Crystal  Symmetry  Case  Method  Result  measured
Rb5Ni2Pd3F15  P63/mmc, No. 194  -  r2SCAN+U  ΔHf -2.35 eV per atom  -
Ca5Mn2O8  Immm, No. 71  -  r2SCAN+U  calculated density 3.64 g/cc; signed distance to the hull of all other phases (positive above) 52 meV atom⁻¹  -
AgPdF6  P-1  -  GGA-PBE  largest atomic magnetic moment 0.45 μ_B; net magnetization 0.00 T; min(E_non-FM) − EFM -1 meV per magnetic atom  -
Na2NiP2O7  P-1, No. 2  element: Na  r²SCAN  average binding energy of the Na atoms 4.38 eV per atom; average open-circuit voltage (OCV) for full sodium removal 4.38 V; volume expansion on Na insertion, relative to the empty host 16.4 %; decomposition energy after full sodium extraction (negative if stable) 110 meV atom⁻¹; energy per unit mass of cathode active material vs. Na 843 Wh/kg  -
MnNbBr6  P312, No. 149  -  r2SCAN+U+rVV10  ΔHf -1.09 eV per atom  -
lead difluoride  P63mc, No. 186  -  r2SCANh  calculated smallest direct gap 5.73 eV; calculated density 8.11 g/cc; signed distance to the hull of all other phases (positive above) 50 meV atom⁻¹  PbF2 (Fm-3m): band gap 5.84 eV (298 K, reflectance); PbF2 (phase not stated): density 8.24 g/cm³ (298 K)
Cs2NiI4  I4/mmm, No. 139  -  r2SCAN+U  calculated density 4.52 g/cc; signed distance to the hull of all other phases (positive above) 38 meV atom⁻¹  -
Y2TcOs3  P63/mmc, No. 194  -  r²SCAN  bulk modulus B0 212 GPa  -
mercury(II) fluoride  Cmce, No. 64  -  r²SCAN  ΔHf -1.57 eV per atom  HgF2 (Fm-3m): formation enthalpy -400 kJ/mol, or -1.38 eV/atom (298 K)
Li2AuTl  Fm-3m  -  GGA-PBE  ΔHf -0.39 eV per atom  -
low-cristobalite aluminum orthophosphate  -  -  GGA-PBE  magnetization M 0.00 μB/atom  -
SrCdO2  R-3m  -  r²SCAN  magnetization M 0.00 μB/atom  -
ordered Hf0.5Zr0.5OF2  C2, No. 5  spin polarisation off  r²SCAN  bulk modulus B0 102 GPa  -
BaCd2Sb2  I4/mmm  -  HSEsol  ΔHf -0.61 eV per atom  -
SrRu2B2  I4/mmm, No. 139  -  GGA-PBE  average volume per atom 17.0 A^3/atom  -
disodium oxide  Fm-3m, No. 225  -  QSGW with the vertex  QP energy gap at the vertex-corrected QSGW level 5.81 eV; vertex-corrected QSGW direct band gap 5.81 eV  -